According to HSE06 hybrid DFT, a film with its surfaces parallel to the (11-20) planes of TaN (thickness ≈ 10 Å) (remark: doubtful: this k-mesh is coarse for a metal) has a WF of 4.73 eV.
At the r2SCAN meta-GGA level, B substituting for Si (next to 1 C) in CSi3 (P3m1) (1 in 27) shows an a-axis length of 3.372 Å, a cell parameter along the c axis of 5.819 Å, a mean shortest interatomic distance from the doping site of 1.709 Å and a change in cell volume per atom of -2.606 %.
At the HSE06 hybrid DFT level, the (10-10) surface of 4H-SiC (10.7 Å slab, dangling bonds saturated with H) shows a calculated band gap of 3.58 eV. As measured, bulk SiC (4H polytype, P63mc) has a band gap of 3.26 eV.
According to HSE06 hybrid DFT, the (110) surface of zinc-blende TiC (F-43m) (11.6 Å film) has an electron affinity (EA) of 3.08 eV.
According to SCAN, ThScAs2 (P4/mmm) has a mixing energy relative to ThAs and ScAs in the Fm-3m structure of 88.36 meV atom⁻¹.
At the r2SCAN meta-GGA level, a neutral vacancy on the oxygen sublattice (VO) (4-fold site) in ordered Hf0.25Zr0.5Ti0.25O2 (I-4) (supercell size: 24 atoms, reference: pure elements) (remark: doubtful: it includes the strain energy of another functional's geometry) shows a formation enthalpy of 6.08 eV.
At the HSE06@PBE level, In2AlPAs2 (Cm) shows a calculated band gap of 1.31 eV.
At the Tersoff (force field) level, the (110) surface of zinc-blende GaN (F-43m) (6.4 Å film) shows a specific surface energy of 2.09 J/m2.
At the DFT-LDA level, an antimony atom occupying a tin lattice site (SbSn) (site 4 of 4) in ordered SnS1.5Se0.5 (P3m1) (1 out of 12) (remark: doubtful: it includes the strain energy of another functional's geometry) shows a substitutional energy of 0.88 eV.
At the DFT-LDA level, S substituting for As in InAlPAs (P3m1) (1 in 9) shows a calculated width of the largest electronic gap close to EF of 0.410 eV and a calculated occupied-unoccupied gap of 0.000 eV.
At the revPBE level, neutral interstitial hydrogen (H_i) in ordered PbHf0.5Zr0.5O3 (R3m) (supercell size: 30 atoms, reference: pure elements) (remark: doubtful: it includes the strain energy of another functional's geometry) shows a formation enthalpy of 2.61 eV.
According to vdW-DF2, a two-dimensional crystal of VWS2Se2 (remark: doubtful) has a near-Fermi-level density of states (DOS, window half-width ≈ 0.4 eV) of 0.511 states/eV per atom.
At the r2SCAN meta-GGA level, SnGeO4 (Cmmm) shows a Hill-averaged shear modulus GH of 118.0 GPa and a Hill-averaged Young's modulus of 302.3 GPa.
According to GGA-PBEsol, the (110) surface of rock-salt LaAs (Fm-3m) (19.7 Å film) (remark: doubtful: it includes the strain energy of another functional's geometry) has a specific surface energy of 1.21 J/m2.
According to PBE+D3(BJ), an iodine atom occupying a sulfur lattice site (I_S) (next to 3 W) in WVS4 (P-6m2) (1 out of 16) has a near-Fermi-level density of states (DOS, window half-width ≈ 0.4 eV) of 0.329 states/eV per atom, a degree of spin polarisation around EF of -13.09 %, a total magnetic moment per cell of 1.161 Bohr magnetons and a highest spin moment of any atom of 0.305 Bohr magnetons.
At the optB88-vdW level, a tungsten atom occupying a hafnium lattice site (WHf) (site 1 of 2) in ordered Hf0.75Ti0.25N (Pmmm) (1 out of 12) (remark: doubtful: it includes the strain energy of another functional's geometry) shows a substitutional energy of 3.61 eV.
At the PBE+D3(BJ) level, MgZnAl4O8 (F-43m) (remark: doubtful: it includes the strain energy of another functional's geometry) shows a formation enthalpy of -2.82 eV/atom.
At the GGA-PBEsol level, the (11-20) surface of CdHgSTe (R3m) (6.6 Å film) shows a specific surface energy of 0.24 J/m2.
According to GGA-PBEsol, ThPdSn (F-43m) has a formation enthalpy of -0.89 eV/atom.
At the r2SCAN+D3(BJ) level, HfPt2S6 (P-31m) shows a formation enthalpy of -0.89 eV/atom.
According to PBE+D4, NaLiCO3 (C2/m) (remark: doubtful: the cell and its end members may not have kept one structure) has a mixing energy relative to Na2CO3 and Li2CO3 in the C2/m structure of 54.87 meV atom⁻¹.
According to DFT-LDA, the (100) surface of ordered Cd0.2Zn0.8Se (I-4m2) (6.2 Å thick film) has an ionization potential (IP) of 5.75 eV.
At the GGA-PBEsol level, NiPtF6 (R-3) shows a highest spin moment of any atom of 1.630 Bohr magnetons.
According to PBE+D3(BJ), HfVS4 (P2/m) has a V/N of 18.9 Å³/atom.
According to DFT-LDA, neutral interstitial hydrogen (H_i) in ordered AlP0.5As0.5 (P3m1) (supercell size: 48 atoms, reference: pure elements) (remark: doubtful: it includes the strain energy of another functional's geometry) has a formation enthalpy of 1.60 eV.
According to AM05, Nb4Ta2C3 (C2/m) (remark: doubtful: it includes the strain energy of another functional's geometry) has a formation enthalpy of -0.60 eV/atom.
At the rev-vdW-DF2 level, NbW3Se8 (Pmm2) shows a formation enthalpy of -0.63 eV/atom.
At the DFT-LDA level, the (101) surface of CeFe2Si2 (I4/mmm) (3.6 Å thick film) (remark: doubtful) shows an average distance from each atom to its closest neighbor of 2.304 Å, a slab thickness between the outermost nuclei of 2.877 Å and a smallest interatomic separation of 2.196 Å.
According to GGA-PBE, a phosphorus atom occupying a carbon lattice site (PC) in TaSiC2 (P-4m2) (1 out of 16) has a near-Fermi-level density of states (DOS, window half-width ≈ 0.4 eV) of 0.452 states/eV per atom.
According to GGA-PBEsol, a neutral vacancy on the tungsten sublattice (VW) in cubic WO3 (simulation box of 32 atoms) has an average outward relaxation of the first-neighbor shell around the defect of 0.026 Å and a maximum displacement of a host atom from its unrelaxed position of 0.026 Å.
At the DFT-LDA level, a gallium atom occupying a silicon lattice site (GaSi) (site 4 of 5) in SnSi5Ge6 (Pm) (1 out of 10) (remark: doubtful: it includes the strain energy of another functional's geometry) shows a substitutional energy of 0.10 eV.
According to WC, MnFeCo6Pt2Ni6 (I-42m) has a magnetic moment per atom of 1.17 μB per atom.